Simulation summary

- Ga2Sb2TeS3Se2 [No. 1]: HISS calculated band gap 2.3 eV
- Fr5CuO2Po [P4/mmm]: r2SCAN (remark: without LO-TO splitting) maximum zone-center phonon frequency (no LO-TO splitting) 601 cm⁻¹
- CuCd2InSe4 [No. 8]: r2SCAN calculated band gap 0.0 eV; vs observed: CuCd2InSe4 (alloy, F-43m): band gap = 1.05 eV
- ζ′-Au5Sn, +1.5% uniaxial strain parallel to [0001]: r²SCAN+D3(BJ)-ATM+SOC (remark: doubtful: the k-mesh, or the interpolation on it, may be too coarse) strain energy 1.454 meV/atom, tension-positive uniaxial stress 1.742 GPa
- Ga4AlP4As [No. 44], under biaxial strain of +1.6% in the (010) plane: GFN1-xTB (tight binding) mean atomic volume 23 Å³/atom
- Cu3SbS4 [No. 215], +2.4% uniaxial strain parallel to [111]: HSE06 strain energy 3.703 meV/atom, tension-positive uniaxial stress 2.491 GPa
- antifluorite dimagnesium germanide: LDA (remark: without LO-TO splitting) maximum zone-center phonon frequency (no LO-TO splitting) 259 cm⁻¹
- Cs2TiSe3 [No. 63]: HSE06 calculated band gap 1.9 eV
- MgBePb2As4 [I-4]: r2SCAN ΔH_f -0.2 eV per atom
- AgIn [No. 63]: AM05 (remark: doubtful) average band velocity magnitude at E_F 10.35 10⁵ m/s
- c-trizirconium tetranitride, under biaxial strain of -1% in the (001) plane: PBEsol strain energy 3.392 meV/atom, half-trace of the in-plane stress tensor (compression negative) -5.181 GPa
- Rb3K3Hg3Te2Se [Imm2], at 2 GPa: r2SCAN unit-cell parameter a 5.694 Å, b 17.13 Å, lattice parameter c 8.120 Å, density 5.492 g/cm³, average nearest-neighbor distance 3.415 Å, minimum first-shell distance around Rb 3.350 Å
- Sc4AuCu3 [No. 123]: r2SCAN mean atomic volume 18 Å³/atom
- BeCdSSe [No. 25]: TASK effective mass of electrons 0.26 m_e
- CoIr3Sb4Te4 [R3]: BLYP+U mean atomic volume 24 Å³/atom
- Sc6Ga2N [No. 225]: PBEsol ΔH_f -0.8 eV per atom